First-principles data

1. wurtzite AsGa in P63mc, antimony-for-gallium substitution (SbGa), 1 in 18: HSEsol (remark: doubtful) calculated maximum bandgap in the neighbourhood of the Fermi energy 0.422 eV, net μ_spin per cell 0.000 μ_B [experimental value: undoped AsGa (cubic, F-43m): band gap 1.35 eV]
2. orthorhombic AgCNS in Pnnm: rMGGAC calculated maximum bandgap in the neighbourhood of the Fermi energy 3.105 eV, calculated ε(lowest unoccupied) − ε(highest occupied) 3.105 eV [experimental value: AgCNS (C2/c): band gap 3.4 eV (powder, nanostructure, diffuse reflectance)]
3. Ga3In12N13Si2 in C2, far pair: HSE06 calculated maximum bandgap in the neighbourhood of the Fermi energy 0.249 eV, calculated ε(lowest unoccupied) − ε(highest occupied) 0.249 eV, net μ_spin per cell 2 μ_B, highest spin moment of any atom 0.176 μ_B
4. Al2Ca2O5 in Ima2, cadmium-for-aluminum substitution (CdAl) (4-fold site), 1 in 8: HSE06 calculated maximum bandgap in the neighbourhood of the Fermi energy 3.947 eV, calculated ε(lowest unoccupied) − ε(highest occupied) 0.136 eV, net μ_spin per cell 1 μ_B, highest spin moment of any atom 0.256 μ_B
5. scheelite-type MoO4Sr in I41/a: HSE06 calculated maximum bandgap in the neighbourhood of the Fermi energy 5.219 eV, calculated ε(lowest unoccupied) − ε(highest occupied) 5.219 eV
6. C4O4Pb in I41/amd, neutral vacant carbon site (VC) (2-fold site), 36-atom cell: rev-vdW-DF2 calculated maximum bandgap in the neighbourhood of the Fermi energy 1.188 eV, calculated ε(lowest unoccupied) − ε(highest occupied) 1.188 eV
7. CdI2-type S2Si, nickel-for-silicon substitution (NiSi), 1 in 9: HSE06 calculated maximum bandgap in the neighbourhood of the Fermi energy 1.779 eV, calculated ε(lowest unoccupied) − ε(highest occupied) 1.779 eV
8. Mg2SeI2, Te substituting for Se in a sheet, 1 in 7: LDA calculated maximum bandgap in the neighbourhood of the Fermi energy 2.437 eV, calculated ε(lowest unoccupied) − ε(highest occupied) 2.437 eV
9. ordered Mg0.375Cd0.375Zn0.25O in C2/m, neutral vacant oxygen site (VO) (site 3 of 4), 32-atom cell: r2SCAN calculated maximum bandgap in the neighbourhood of the Fermi energy 1.083 eV, calculated ε(lowest unoccupied) − ε(highest occupied) 1.083 eV
10. InGa3Se3S in R3m: TPSSh calculated maximum bandgap in the neighbourhood of the Fermi energy 1.554 eV, calculated ε(lowest unoccupied) − ε(highest occupied) 1.554 eV
11. Ge3Si in C2, Al substituting for Si (next to 3 Ge and 1 Si), 1 in 6: HSE06 calculated maximum bandgap in the neighbourhood of the Fermi energy 0.950 eV, calculated ε(lowest unoccupied) − ε(highest occupied) 0.000 eV
12. Ag2Br4Hg in I-42m, selenium-for-bromine substitution (SeBr), 1 in 20: DD-RSH-CAM (remark: doubtful) calculated maximum bandgap in the neighbourhood of the Fermi energy 2.208 eV
13. AgF6V in R-3, neutral vacant fluorine site (Va_F), 32-atom cell: RS-DDH (remark: doubtful) calculated maximum bandgap in the neighbourhood of the Fermi energy 2.084 eV
14. cassiterite (O2Sn), selenium-for-oxygen substitution (SeO), 12.5% Se: DD-RSH-CAM+SOC calculated maximum bandgap in the neighbourhood of the Fermi energy 1.589 eV, calculated ε(lowest unoccupied) − ε(highest occupied) 1.589 eV [experimental value: O2Sn (P42/mnm): band gap 3.5 eV (n-type electrode)]
15. BiLi3O4 in P2/c: HSE06 (remark: doubtful) calculated maximum bandgap in the neighbourhood of the Fermi energy 3.069 eV
16. BiOSe in I4/mmm, sulfur-for-selenium substitution (SSe), 1 in 10: AM05 calculated maximum bandgap in the neighbourhood of the Fermi energy 0.325 eV, calculated ε(lowest unoccupied) − ε(highest occupied) 0.325 eV
17. ordered Sc0.25In0.5Al0.25N in P3m1, neutral vacant aluminum site (VAl), 32-atom cell: r²SCANh (remark: doubtful) calculated maximum bandgap in the neighbourhood of the Fermi energy 0.799 eV
18. LaNa2SbTe4 in P2/m, neutral lanthanum-on-sodium antisite (LaNa) (site 1 of 2), 32-atom cell: HSE06 calculated maximum bandgap in the neighbourhood of the Fermi energy 1.486 eV, calculated ε(lowest unoccupied) − ε(highest occupied) 0.000 eV
19. PdGeS2Se in C2/m: DD-r²SCANH calculated maximum bandgap in the neighbourhood of the Fermi energy 2.086 eV, calculated ε(lowest unoccupied) − ε(highest occupied) 2.086 eV
20. ordered SiS1.5Se0.5 in Cm, chlorine-for-sulfur substitution (ClS) (site 2 of 3), 1 in 24: GW (G0W0@r²SCAN) calculated maximum bandgap in the neighbourhood of the Fermi energy 2.719 eV, calculated ε(lowest unoccupied) − ε(highest occupied) 1.649 eV
21. ordered In0.375Ga0.625Se0.5S0.5 in P3m1, tellurium-for-selenium substitution (TeSe) (site 2 of 4), 1 in 12: HSE06+D3(BJ) calculated maximum bandgap in the neighbourhood of the Fermi energy 1.530 eV, calculated ε(lowest unoccupied) − ε(highest occupied) 1.530 eV
22. tetragonal perovskite O3PbTi, germanium-for-lead substitution (GePb), 1 in 8: DSH calculated maximum bandgap in the neighbourhood of the Fermi energy 3.531 eV, calculated ε(lowest unoccupied) − ε(highest occupied) 3.531 eV
23. B4H16LiY in P-42m, neutral interstitial hydrogen (H_i), 44-atom cell: rev-vdW-DF2 (remark: doubtful) calculated maximum bandgap in the neighbourhood of the Fermi energy 2.379 eV
24. ordered Ga0.25Al0.75Sb in P3m1, neutral antimony-on-gallium antisite (SbGa), 32-atom cell: B1WC calculated maximum bandgap in the neighbourhood of the Fermi energy 0.572 eV, calculated ε(lowest unoccupied) − ε(highest occupied) 0.572 eV
25. cubic BaO3Sn in Pm-3m, scandium-for-barium substitution (ScBa), 25% Sc: LDA calculated maximum bandgap in the neighbourhood of the Fermi energy 1.451 eV, calculated ε(lowest unoccupied) − ε(highest occupied) 0.000 eV [experimental value: undoped BaO3Sn (Pm-3m): band gap 3.15 eV (powder, diffuse reflectance)]
26. Ca4NiO6 in R-3c, Sc substituting for Ca (8-fold site), 6.25% Sc: r2SCAN (remark: doubtful: the result may have an error that comes from the set-up or the analysis) calculated maximum bandgap in the neighbourhood of the Fermi energy 0.942 eV
27. Al6N2P3As in Cm, Ga substituting for Al (site 6 of 6), 1 in 18: PBEsol calculated maximum bandgap in the neighbourhood of the Fermi energy 0.514 eV, calculated ε(lowest unoccupied) − ε(highest occupied) 0.514 eV
28. ordered In0.875Al0.125As in R3m, neutral vacant arsenic site (VAs) (site 4 of 8), 48-atom cell: HSE06 calculated maximum bandgap in the neighbourhood of the Fermi energy 0.238 eV, calculated ε(lowest unoccupied) − ε(highest occupied) 0.000 eV, highest spin moment of any atom 0.101 μ_B
29. CaGeO3 wollastonite in P-1, Pb substituting for Ge (site 3 of 3), 1 in 6: LDA calculated maximum bandgap in the neighbourhood of the Fermi energy 2.287 eV, calculated ε(lowest unoccupied) − ε(highest occupied) 2.287 eV
30. BrO4Rb in Pnma: DD-RSH-CAM calculated maximum bandgap in the neighbourhood of the Fermi energy 9.835 eV, calculated ε(lowest unoccupied) − ε(highest occupied) 9.835 eV
31. K2PbTe4Zr in P2/m, neutral lead-on-tellurium antisite (PbTe) (next to 3 K, 1 Pb and 2 Zr), 32-atom cell: PBEsol calculated maximum bandgap in the neighbourhood of the Fermi energy 0.277 eV, calculated ε(lowest unoccupied) − ε(highest occupied) 0.277 eV
32. Ga2Te3 in Cm, neutral vacant gallium site (VGa), 35-atom cell: HSE06 calculated maximum bandgap in the neighbourhood of the Fermi energy 1.081 eV, calculated ε(lowest unoccupied) − ε(highest occupied) 0.000 eV [experimental value: undoped Ga2Te3 (defect zincblende, F-43m): band gap 1.35 eV]